Simulation summary

At the DFT-PBEsol level, HfMnAu₆ [C2/m] (uniaxially strained by +3.6% along [010]) shows a lattice constant a of 8.777 Å, a lattice constant b of 4.288 Å, a unit cell dimension c of 8.264 Å, a density of 17.16 g/cm³, an average distance from each atom to its closest neighbor of 2.801 Å and a shortest Hf–neighbor distance in the first coordination shell of 2.849 Å.
According to DFT-r2SCAN, C₆H₂₈N₆S₆Sn₂ [P1̄] has a formation energy per atom of -0.30 eV atom⁻¹.
According to HSEsol, CSe₂ (carbon diselenide) [P4₂/mnm] (under 6 GPa pressure) has a calculated direct gap Eg,dir of 1.917 eV.
At the DFT-PBEsol level, Sc2AlN3 [Cmc21] shows a hole conductivity effective mass (directional harmonic mean) of 0.407 m_e, a shear modulus (VRH average) of 71.04 GPa, an E_Hill of 187.1 GPa, a ν_VRH of 0.317 and a longitudinal sound speed in the polycrystalline material of 8.543 km/s.
According to PBEsol+DMFT, Hf3NiO [Cmcm] has a highest long-lived on-site d-electron moment in the paramagnetic (PM) phase of 0.036 μB, a largest instantaneous d-shell moment m_inst of 1.064 μB and a quasi-particle mass in units of the bare band mass of 1.051.
According to PBE0, AgBiSiSe₄ [I4̄] has a cell volume per atom of 28.0 Å³ per atom.
According to DFT-HSE06, YScN₂ [R3̄m] has a calculated direct gap Eg,dir of 1.733 eV.
At the MS-B86bl level, HfTi₃MoS₁₀ [P3m1] shows a near-Fermi-level density of states (DOS, window half-width ≈ 0.4 eV) of 0.250 states/eV per atom.
Experimentally, C18H4Cl4N4S4 (P-1) at ambient pressure has a volume of 13.47 Å³/atom (93 K, diffraction). At the rVV10 level, C₁₈H₄Cl₄N₄S₄ [P1̄] (under 0.5 GPa pressure) (remark: doubtful: the cell isn't fully relaxed) shows a cell volume per atom of 13.0 Å³ per atom.
At the r²SCAN+SOC level, C₆H₁₀Cl₄N₄Pd [P1̄] (under 1.5 GPa pressure) shows a calculated band gap of 2.11 eV.
At the GW (G0W0 from r²SCAN) level, Bi₃GaS₃Te₃ [Pm] (under biaxial strain of +1.2% in the (001) plane) shows a calculated band gap of 1.09 eV.
At the SOGGA11 level, ZnMn2CrO6 [R3] (+1.5% biaxial strain in the (0001) plane) (remark: doubtful: the average over energy may be far from the value at the Fermi level itself, and can even change the other way) shows a near-Fermi-level density of states (DOS, window half-width ≈ 0.2 eV) of 0.283 states/eV per atom and a spin polarisation near the Fermi level of 88.05 %.
At the DFT-r2SCAN level, Hf₂ZnAl [Amm2] shows a near-Fermi-level density of states (DOS, window half-width ≈ 0.2 eV) of 0.640 states/eV per atom, an average Fermi velocity of 4.584 10⁵ m/s and a relative energy vs. the Pmmm polymorph of -56.58 meV atom⁻¹.
At the rev-vdW-DF2 level, Ti₃Ru₂Fe [P4/mmm] shows a calculated band gap of 0.00 eV.
According to DFT-PBEsol, Ru₂Ge₃ [R3̄c] (under biaxial strain of +0.5% in the (101̄0) plane) has an E_strain of 0.598 meV atom⁻¹ and an avg. in-plane stress (+ = tension) of 1.267 GPa.
At the DFT-r2SCAN level, CsNbCl6 [R-3m] (remark: doubtful) shows a hole conductivity effective mass (directional harmonic mean) of 2.102 m_e.
At the DFT-r2SCAN level, AgCuIn [P6̄m2] shows a formation energy per atom of 0.08 eV atom⁻¹.
At the DFT-r2SCAN level, Ba₂SrWS₆ [C2/m] shows a cell volume per atom of 26.8 Å³ per atom.
According to SCAN+rVV10, C₆H₄N₂O₄ [P2₁/c] (under 4.5 GPa pressure) has a conduction-band effective mass of 2.12 m_e.
According to HSE12s, Fe2CoMn3 [P2/m] (at 8 GPa) has a calculated band gap of 0.00 eV.
At the revTPSS level, Pt₅NiZn₄ [P4/mmm] shows a near-Fermi-level density of states (DOS, window half-width ≈ 0.2 eV) of 0.508 states/eV per atom, a spin polarisation near the Fermi level of -37.71 % and a largest single-site spin moment (m_max) of 0.778 μB.
According to DFT-HSE06, MnCuSi [Cm] has a magnetization M of 0.53 Bohr magnetons per atom.
According to PBEsol+DMFT, SrPdBr₆ [R3̄] has a highest long-lived on-site d-electron moment in the paramagnetic (PM) phase of 0.022 μB and a largest instantaneous d-shell moment m_inst of 1.012 μB.
At the MACE-MPA-0+D3(BJ) (machine-learned potential) level, N [P-1] (+0.75% uniaxial strain along [010]) shows an E_strain of 0.016 meV atom⁻¹ and a σ (uniaxial, tension positive) of 0.030 GPa.
At the vdW-DF3-opt2 level, Rb2KCu3Bi2 [R-3m] (remark: doubtful) shows a conduction-band effective mass of 0.42 m_e.
According to DFT-HSE06, LiMnBi [P4/nmm] (remark: not the ground state) has a calculated band gap of 0.00 eV.
According to DFT-PBEsol, SrBa2As2 [P-3m1] (remark: without LO-TO splitting) has a highest phonon wavenumber at q = 0 (without LO–TO splitting) of 144 1/cm.
At the AK13 level, Ag₂CoSnS₄ [I4̄] (+1% (001) biaxial strain, out-of-plane dimension fixed) shows a largest single-site spin moment (m_max) of 2.436 μB.
At the DFT-r2SCAN level, TaTiIr10 [Pmmm] (-1% biaxial strain in the (001) plane) shows a d_max from Ti to its first coordination shell of 2.753 Å and an ε⊥ (normal to the (001) plane) of 0.875 %.
At the vdW-DF level, MnFe₂Pd₂Ni₇ [Pmm2] shows a magnetization M of 1.19 Bohr magnetons per atom.
At the BEEF-vdW level, Li₂GeCl₄ [I4/mmm] (lattice parameters set to Li₂GeBr₄ values) shows a calculated direct gap Eg,dir of 2.375 eV.
According to vdW-DF, Ge₆Si₃C [R3m] (under biaxial strain of +1.2% in the (0001) plane) has a near-Fermi-level density of states (DOS, window half-width ≈ 0.2 eV) of 0.059 states/eV per atom.